Simulation summary

Within r2SCAN meta-GGA, CaCrOsP2 (space group I-4m2) is found to have an average volume per atom of 16 Å3/atom. Na2LiAsBr6 (space group R3) was studied in r²SCAN+rVV10, where its average volume per atom equals 28 Å3/atom. Within r2SCAN meta-GGA, SrCuZn6 (space group P4/mmm) is found to have an average volume per atom of 18 Å3/atom. Cs2GaVF6 (space group R-3m) was studied in r²SCAN+U, where its average volume per atom equals 18 Å3/atom. Within r²SCAN+rVV10, La2PtBr2 (space group R-3m) is found to have an average volume per atom of 32 Å3/atom. Within r2SCAN meta-GGA, SrPd3As2 (space group C2/m) is found to have an average volume per atom of 19 Å3/atom. Within r²SCAN+rVV10, Ba2Sn2Sb2P (space group C2/m) is found to have an average volume per atom of 33 Å3/atom. Within r2SCAN meta-GGA, GeNb4Se8 (space group P63/mmc) is found to have an average volume per atom of 23 Å3/atom. Within r²SCAN+rVV10, C6H8N12Zn (space group P-1) is found to have an average volume per atom of 10 Å3/atom. Within r2SCAN meta-GGA, Ag5Cl5F2 (space group C2/m) is found to have an average volume per atom of 21 Å3/atom. MgFe4B4 (space group P42/n) was studied in r2SCAN meta-GGA, where its average volume per atom equals 10 Å3/atom. Within r²SCAN+U, K6NiSi2O8 (space group P-1) is found to have an average volume per atom of 17 Å3/atom. Within r2SCAN meta-GGA, WIr2 (space group Cmcm) is found to have an average volume per atom of 15 Å3/atom. Within r2SCAN meta-GGA, Ti2Ni3Pt3 (space group Pmmm) is found to have an average volume per atom of 13 Å3/atom. Within r²SCAN+U, Na2NiPoO6 (space group P-31c) is found to have an average volume per atom of 12 Å3/atom. Experiment gives Sr5Al9 (R-3m) a volume of 25.47 Å³/atom (diffraction). Within r2SCAN meta-GGA, Sr5Al9 (space group R-3m) is found to have an average volume per atom of 25 Å3/atom. Within r²SCAN+rVV10, C18H34CoN4O14 (space group P-1) is found to have an average volume per atom of 9 Å3/atom. Within r2SCAN meta-GGA, Zn3GaRhO6 (space group R3m) is found to have an average volume per atom of 11 Å3/atom. Within r²SCAN+rVV10, K2NaVS4 (space group Pmn21) is found to have an average volume per atom of 28 Å3/atom. Mg2TaIr3 (space group Cmmm) was studied in r2SCAN meta-GGA, where its average volume per atom equals 15 Å3/atom. Within r2SCAN meta-GGA, AlAm2TaO6 (space group I4/m) is found to have an average volume per atom of 12 Å3/atom. Within r²SCAN+rVV10, C18H13BrO2S (space group P21) is found to have an average volume per atom of 10 Å3/atom. Within r2SCAN meta-GGA, Y11Mn12C18 (space group I-43m) is found to have an average volume per atom of 13 Å3/atom. Within r2SCAN meta-GGA, Ti3CuGa3 (space group C2/m) is found to have an average volume per atom of 15 Å3/atom. Within r²SCAN+rVV10, La6Sb3P2Te (space group C2/m) is found to have an average volume per atom of 32 Å3/atom. Within r2SCAN meta-GGA, BaCoRuGe2 (space group I-4m2) is found to have an average volume per atom of 20 Å3/atom. Within r2SCAN meta-GGA, Ag4Zn4Al (space group I4/mmm) is found to have an average volume per atom of 16 Å3/atom. BaPd2PtGa4 (space group R-3m) was studied in r2SCAN meta-GGA, where its average volume per atom equals 20 Å3/atom. KHg5Br11 (space group C2/m) was studied in r²SCAN+rVV10, where its average volume per atom equals 31 Å3/atom. Measurements on Li2Te2O5 (Pccn) find a volume of 14.24 Å³/atom (diffraction). Li2Te2O5 (space group Pccn) was studied in r2SCAN meta-GGA, where its average volume per atom equals 14 Å3/atom. Within r2SCAN meta-GGA, PuCm2O6 (space group P-3m1) is found to have an average volume per atom of 13 Å3/atom. Within r²SCAN+U, Sr2NpPuO6 (space group P21/c) is found to have an average volume per atom of 16 Å3/atom.